Computed values

MgZn7O8 (space group Pm), -0.5% uniaxial strain along [001] by GLLB-SC => calculated band gap 2.65 eV
GeSi5 (space group P3m1), -2% biaxial strain in the (0001) plane by HSE06@PBE => calculated smallest direct gap 1.714 eV
Ge3Si2Sn (space group I-4m2, tetragonal) by r²SCAN => calculated band gap 0.44 eV
Na2Co2SeO6 (space group C2/m) by PBE+U => net magnetic moment 0.00 μB per atom
Hf4Co7Ge6 (space group Im-3m) by LDA => volume 13.3 Å³ per atom
elemental silver by r²SCAN => volume 17.3 Å³ per atom [experiment: volume = 17.05 Å³/atom (293 K, diffraction)]
B4Co18Ho5Mn3 (space group P6/mmm, hexagonal) by PBE => formation energy -0.25 eV per atom
L10 GaTi, +1.2% uniaxial strain along [001] by PBEsol => calculated band gap 0.00 eV
InTe, sheet by PW91 => electron affinity 4.09 eV
BaNi2P2 (space group I4/mmm, tetragonal) by PET-OMat-S (machine-learned potential) => volume 18.6 Å³ per atom
AsBi2ClSc2 (space group P3m1, trigonal) by r2SCAN+rVV10 => formation energy -0.73 eV per atom
ordered Zn0.75Cd0.25S0.5Se0.25Te0.25 (space group Cm, monoclinic), +1% biaxial strain in the (001) plane by HSE06@PBE => calculated band gap 1.27 eV
ordered Ge0.0625Si0.9375 (space group Amm2, orthorhombic) by GFN1-xTB (tight binding) => hole mass (harmonic mean over directions) 0.290 m_e
osmium diantimonide (space group Pnnm, orthorhombic), -2% uniaxial strain along [100] by HSE06@PBE => calculated smallest direct gap 1.385 eV
As3N5 (space group Imm2, orthorhombic) by r²SCAN => hole mass (harmonic mean over directions) 1.388 m_e
Bi2GeS2Te2, freestanding sheet, +3.2% uniaxial strain in its plane, at right angles to a shortest lattice vector by PBEsol => lowest optical phonon at the zone centre (negative if imaginary) 36.25 cm⁻¹
MoReSe4 (space group P-6m2, hexagonal), at 3 GPa by LDA => density of states within about 0.2 eV of the Fermi level 0.488 states/eV per atom
ordered Ga0.5Al0.5P (space group R3m, rhombohedral), on the lattice of GaAlAs2 by PET-OMAD-S+D3(BJ) (machine-learned potential) (remark: without LO-TO splitting) => highest zone-center phonon frequency 386 cm⁻¹
scandium aluminate (space group Cm, monoclinic) by rigid-ion Morse (force field) (remark: without LO-TO splitting) => highest zone-center phonon frequency 943 cm⁻¹
VW3 (space group Cmmm, orthorhombic), +0.5% biaxial strain in the (001) plane by WC => calculated band gap 0.00 eV
PbGe7 (space group P3m1) by PBE => volume 26.1 Å³ per atom
indium(III) nitride (space group F-43m, cubic) by PET-OMAD-S (machine-learned potential) => volume 15.5 Å³ per atom [experiment: InN (P63mc): volume = 15.39 Å³/atom (diffraction)]
C6Ta5 (space group P63/mcm, hexagonal), on the lattice of Ta5N6 by PBEsol => mean distance to the nearest neighbour 2.144 Å, mean distance from the C site to its 5 nearest neighbours 2.156 Å
BaCs2S4Zr (space group P-3m1, trigonal), at 0.5 GPa by PBE => volume 30.8 Å³ per atom
ordered Cd0.5Hg0.5ClBr (space group P21/m, monoclinic), +0.8% uniaxial strain along [010] by PBE+D3(BJ) (remark: doubtful) => hole mass (harmonic mean over directions) 1.209 m_e
ordered TiSnS0.5Se3.5, freestanding sheet by PBEsol => mean distance to the nearest neighbour 2.532 Å, height between the outermost atoms 3.158 Å, lattice constant a 7.130 Å, lattice constant b 12.98 Å, mean distance from the Ti site to its 6 nearest neighbours 2.553 Å
zinc silicon nitride (space group P3m1, trigonal) by PET-MAD-S 1.6 (machine-learned potential) => lowest optical phonon at the zone centre (negative if imaginary) 180.0 cm⁻¹
SbScSe3 (space group Pnma, orthorhombic) by r2SCAN0 => calculated band gap 2.35 eV
ideal β-cristobalite germanium oxide, -2% biaxial strain in the (110) plane by PBEsol => mean in-plane stress, positive in tension -3.341 GPa
SnPbSi2Ge4 (space group I-4), +1% biaxial strain in the (001) plane by PBE => energy relative to the unstrained cell 1.429 meV/atom, mean in-plane stress, positive in tension 0.932 GPa
NaO8Ta3 (space group Pmmn, orthorhombic) by PBE (remark: doubtful: it includes the strain energy of another functional's geometry) => formation energy -2.71 eV per atom
AsGa6P2Sb3 (space group P3m1, trigonal) by PET-MAD-S 1.6 (machine-learned potential) => shear modulus (Hill average) 36.76 GPa, Young's modulus (Hill average) 91.45 GPa, elastic constant C11 112.0 GPa, elastic constant C12 34.46 GPa, elastic constant C13 28.98 GPa, elastic constant C33 127.4 GPa